DFT results

Compound & Space group & Case & Functional & Calculated lowest direct band-gap energy E_dir [eV] & experimental value \\
\hline
monoclinic Ge4SSe3 & Pm & uniaxial [100] strain of +2% & rev-vdW-DF2 & 1.012 & - \\
trigonal InGaN2 (indium gallium nitride) & P3m1 & uniaxial [0001] strain of -1% & PBEsol & 0.273 & In0.5Ga0.5N (alloy, wurtzite, P63mc): band gap 1.75 eV (film, 295 K, optical absorption) \\
wurtzite ZnTe & P63mc & - & PBE & 1.095 & ZnTe (P63mc): band gap 2.3 eV (nanostructure, micro-photoluminescence of single nanowires at room temperature) \\
tetragonal SrFBr & P4/nmm & keeping the SrFCl lattice & B3LYP & 6.632 & - \\